Calculations on orthorhombic Sn3GeSi2N8 (space group #44) ((010)-plane biaxial strain: -2.4%) with PET-OMAD-S (machine-learned potential) yield a mean atomic volume of 10.6 Å³ per atom. Calculations on trigonal TiCo6Ge3Si3 (space group #156) ((0001)-plane biaxial strain: -2%) with DFT (PBEsol) yield a mean atomic volume of 11.6 Å³ per atom. Calculations on tetragonal Zr3GeO8 (space group #121) (uniaxial [100] strain of +0.5%) with rigid-ion Morse (force field) yield a mean atomic volume of 11.2 Å³ per atom. As measured, unstrained Zr3GeO8 (I-42m) has a volume of 10.91 Å³/atom (diffraction). Calculations on tetragonal Hf2CN (space group #123) (under 8 GPa) with DFT (PBE) yield a mean atomic volume of 11.8 Å³ per atom.